Calculated properties

[PET-OMat-S (machine-learned potential)] titanium monoboride [No. 62], -0.5% biaxial strain parallel to (001): volume = 10.6 Å³ per atom; vs observed: unstrained TiB (Pnma): volume = 10.67 Å³/atom (diffraction)
[GGA-PBE] rock-salt lanthanum arsenide (remark: without LO-TO splitting): highest zone-center phonon = 129 cm⁻¹
[GGA-PBE] Fe3CoB4 [No. 44]: lattice constant a = 2.924 Å, lattice constant b = 2.943 Å, lattice constant c = 14.85 Å, density = 7.011 g/cm³, mean distance to the nearest neighbour = 1.962 Å, shortest distance from B to its first shell of neighbours = 1.800 Å
[GGA-PBE] CoFeNi2 [P4mm], -2% uniaxial strain along [001]: magnetic moment = 1.37 μB per atom
[GGA-PBE] Se [P3121] (remark: doubtful: it relaxed to a cell whose proportions differ from the given one's by over 8%): bulk modulus = 10 GPa; vs observed: bulk modulus = 14.9 GPa (single crystal, high-pressure single-crystal X-ray diffraction)
[GGA-PBE] PbMg3S4 [No. 160] (remark: doubtful): hole mass (harmonic mean over directions) = 2.279 m_e
[DFT-LDA] V2CoNiSi2 [No. 160] (remark: doubtful: it includes the strain energy of another functional's geometry): formation energy = -0.51 eV per atom
[GGA-PBEsol] titania(B) [No. 12], -1% biaxial strain parallel to (001): longest distance from Ti to its first shell of neighbours = 2.134 Å, strain normal to the (001) plane = 0.822 %
[DFT-LDA] Fe3CoPtNi [No. 156]: volume = 11.3 Å³ per atom
[PET-OMAD-S (machine-learned potential)] magnesium sulphide [No. 186]: volume = 22.5 Å³ per atom; vs observed: MgS (Fm-3m): volume = 17.61 Å³/atom (diffraction)
[GGA-PBE] Ru2PtAgAl2 [P4mm]: volume = 14.8 Å³ per atom
[HSE] HfZrTi2O8 [No. 38]: calculated band gap = 3.86 eV
[r²SCAN] BaSrZrSnO6 [No. 131]: formation energy = -3.04 eV per atom
[PET-OMat-S (machine-learned potential)] Ge2Au2Te5 [No. 164] (remark: doubtful: it includes the strain energy of another functional's geometry): formation energy = -0.07 eV per atom
[GGA-PBEsol] CsCl-type AuLi [No. 221]: density of states within about 0.2 eV of the Fermi level = 0.251 states/eV per atom
[r²SCAN] AgCrTaO5 [No. 15]: largest spin moment on one atom = 1.840 μB
[r²SCAN] wurtzite-derived orthorhombic zinc tin nitride [No. 33]: calculated band gap = 0.54 eV
[EAM (force field)] iron [No. 139], uniaxial [001] strain of +2.4%: highest zone-centre vibration of the computed cell = 249.6 cm⁻¹
[PET-OMat-S (machine-learned potential)] KNi2PBr [No. 107], 2 GPa: volume = 19.3 Å³ per atom
[DFT-LDA] ThOs2Si2 [No. 139], uniaxial [001] strain of -1.5%: density of states within about 0.2 eV of the Fermi level = 0.502 states/eV per atom
[GGA-PBEsol] Pb2TeS [R-3m]: volume = 29.2 Å³ per atom
[DFT-LDA] ordered Al0.5Ga0.5P [No. 115], uniaxial [110] strain of -2.25%: lowest optical phonon at the zone centre (negative if imaginary) = 114.8 cm⁻¹
[r²SCAN] TaHf2NbGe4 [No. 47]: volume = 17.7 Å³ per atom
[GGA-PBEsol] rock-salt manganese(II) sulfide, lattice fixed to that of MnSe: density of states within about 0.2 eV of the Fermi level = 0.525 states/eV per atom, mean Fermi velocity = 5.455 10⁵ m/s, spin polarisation near the Fermi level = -4.69 %, largest spin moment on one atom = 4.098 μB; vs observed: unstrained MnS (α, Fm-3m): ordered moment = 5 μB (for Mn, low temperature, neutron diffraction)